r2SCAN gives LaTa2Ge2 (#139) a volume of 20.7 Å^3/atom.
rev-vdW-DF2 predicts that MnGe2F6 (#2) has a volume of 16.5 Å^3/atom.
MEAM (force field) gives MnFe3 (#51) ([100] axis strained uniaxially by +4.5%) a volume of 12.1 Å^3/atom.
rev-vdW-DF2 gives NbSeS (#164) (P-3m1-ordered, unlike-pair fraction 25%) a volume of 20.3 Å^3/atom.
r2SCAN predicts that NaScAg2Cl6 (#146) has a volume of 23.8 Å^3/atom.
MACE-MPA-0 (machine-learned potential) predicts that perovskite TlMnF3 ([001] axis strained uniaxially by -2%) has a volume of 16.1 Å^3/atom.
r²SCAN+rVV10 gives Se (#63) a volume of 29.2 Å^3/atom. Measurements on Se (P21/c) find a volume of 30.13 Å³/atom (diffraction).
PBEsol gives CuHg2TlSe4 (#8) a volume of 27.0 Å^3/atom.
Stillinger-Weber (force field) gives CdS (#160) (under 4.5 GPa pressure) a volume of 23.2 Å^3/atom. As measured, CdS (F-43m) at ambient pressure has a volume of 24.81 Å³/atom (diffraction).
PET-OMAD-S (machine-learned potential) gives Ge6SSe4Te (#8) (under 1.5 GPa pressure) a volume of 21.7 Å^3/atom.
HSE06 predicts that Sr3CaO4 (#221) has a volume of 16.4 Å^3/atom.
r2SCAN gives Cr2Ru5Rh5 (#47) a volume of 13.3 Å^3/atom.
AM05 gives HfNi4Cd (F-43m) a volume of 12.9 Å^3/atom.
PBEsol predicts that MoCoNi2Si5 (#44) (under biaxial strain of -2% in the (100) plane) has a volume of 12.9 Å^3/atom.
r²SCAN+rVV10 predicts that TaNb2Si6 (#24) (I212121-ordered, unlike-pair fraction 33%) has a volume of 14.4 Å^3/atom.
PBEsol predicts that TiCr2Pt9 (#123) has a volume of 14.6 Å^3/atom.
r2SCAN predicts that LuCo (#63) has a volume of 18.4 Å^3/atom.
r²SCAN+D3(BJ) predicts that C3H3BrN2S3 (#11) (under biaxial strain of -1.5% in the (001) plane) has a volume of 15.9 Å^3/atom.
PBEsol predicts that Rh3NiGa2 (#164) ([1-100] axis strained uniaxially by -1%) has a volume of 12.9 Å^3/atom.
PBEsol predicts that cubic LaTiO3 (Pm-3m) has a volume of 11.9 Å^3/atom. In the lab, it shows a volume of 12.05 Å³/atom (diffraction).
SevenNet-l3i5 (machine-learned potential) predicts that CoFeBi2O8 (#65) has a volume of 12.5 Å^3/atom.
PET-OMat-S+D3(BJ) (machine-learned potential) gives In5Al3P4Sb4 (R3m) (-0.8% biaxial strain in the (0001) plane) a volume of 27.5 Å^3/atom.
SevenNet-l3i5 (machine-learned potential) gives ScAl2GaN4 (#65) a volume of 9.6 Å^3/atom.
PBEsol gives AgNi2VS4 (#111) a volume of 19.6 Å^3/atom.